Benchmark for KV3O6(SeO3)2 (P63)

Volume
- calculated, r²SCAN+rVV10: 13.48 Å³/atom
- calculated, r2SCAN meta-GGA: 14 Å³/atom
- measured: 13.91 Å³/atom (298 K, diffraction)